Calculated properties

DFT-PBE gives La3US4 (Cmmm) a cell volume per atom of 24.3 Å³ per atom.
DFT-r2SCAN gives Mn2TlSbTe (P4/nmm) a cell volume per atom of 29.4 Å³ per atom.
In the lab, Ca(ClO4)2 (Pbca) shows a volume of 13.46 Å³/atom (295 K, diffraction). r2SCAN+rVV10 predicts that Ca(ClO4)2 (C2/c) has a cell volume per atom of 12.9 Å³ per atom.
r2SCAN+rVV10 predicts that RbLiMnTe2 (I-4m2) has a cell volume per atom of 30.1 Å³ per atom.